Computed values

According to r²SCAN+rVV10, cubic ordered Hg0.75Zn0.25Te (P-43m) has a volume of 33.0 Å³/atom. In the lab, Lu3InN (Pm-3m) shows a volume of 20.39 Å³/atom (diffraction). According to r²SCAN, antiperovskite Lu3InN (Pm-3m) has a volume of 20.2 Å³/atom.